Simulation summary

MnFe7 [P2/m], +3% biaxial strain in the (001) plane; MEAM (force field); average volume per atom: 12 Å3/atom
In2PAs [P3m1]; PBEsol+D3(BJ); average volume per atom: 26 Å3/atom
HgZn3SeSTe2 [Cm]; PBEsol; calculated smallest direct gap: 0.385 eV
ordered GaP0.5As0.5 [P3m1], at 4.5 GPa; PBEsol (remark: without LO-TO splitting); highest phonon wavenumber at q = 0 (without LO–TO splitting): 374 1/cm
CaGa4O7 [C2/c], +1% biaxial strain in the (001) plane; PET-OMAD-S+D3(BJ) (machine-learned potential); elastic strain energy: 1.375 meV per atom; direction-averaged in-plane stress σip (positive for tension): 1.662 GPa
LuMn4Al8 [I4/mmm], at 8 GPa; PBEsol; a-axis lattice constant: 8.537 angstrom; unit-cell parameter c: 4.805 angstrom; density ρ: 5.790 g/cc; mean nearest-neighbor separation: 2.513 angstrom; minimum first-shell coordination distance d_min of Al: 2.466 angstrom; longest Al–X distance (X = first-shell neighbor): 3.073 angstrom
cubic perovskite RbMnF3; PBEsol; elastic-constant Debye temperature TD: 357.0 K [lab value: Debye temperature 376.7 K (cubic perovskite, 300 K, from elastic constants, from Hill-average sound velocities, ultrasonic pulse)]
Fe2Co3Pt7Cu2 [P4mm]; EAM (force field); bulk elastic modulus: 217 GPa
CaH2GeO4 [I-42d], at 3 GPa; r2SCAN; a-axis lattice constant: 7.032 angstrom; unit-cell parameter c: 6.426 angstrom; density ρ: 3.736 g/cc; mean nearest-neighbor separation: 1.422 angstrom; change in cell volume: -2.818 %
PbWS2Se2 [P2/m], +1.6% uniaxial strain along [001]; rev-vdW-DF2; a-axis lattice constant: 5.630 angstrom; b-axis lattice constant: 3.360 angstrom; unit-cell parameter c: 7.394 angstrom; density ρ: 7.359 g/cc; mean nearest-neighbor separation: 2.529 angstrom; minimum first-shell coordination distance d_min of W: 2.418 angstrom
beta′-AgZn [Pm-3m], -0.75% biaxial strain in the (001) plane; PBE; average volume per atom: 16 Å3/atom [lab value: unstrained AgZn (Pm-3m): volume 15.72 Å³/atom (diffraction)]
PbO [Pmn2_1], +0.75% biaxial strain in the (010) plane; rev-vdW-DF2; longest O–X distance (X = first-shell neighbor): 2.398 angstrom; strain perpendicular to the (010) plane: -0.445 %
Hf4Sn3Ge [P-43m]; r2SCAN; formation enthalpy: 0.6 eV per atom
WReS4 [P-6m2]; rev-vdW-DF2; a-axis lattice constant: 3.182 angstrom; unit-cell parameter c: 12.21 angstrom; density ρ: 7.730 g/cc; mean nearest-neighbor separation: 2.411 angstrom
PtNi5 [P2/m]; PBE; average volume per atom: 12 Å3/atom
Hf5NbN6 [C2/m]; PET-OMat-S (machine-learned potential); bulk elastic modulus: 260 GPa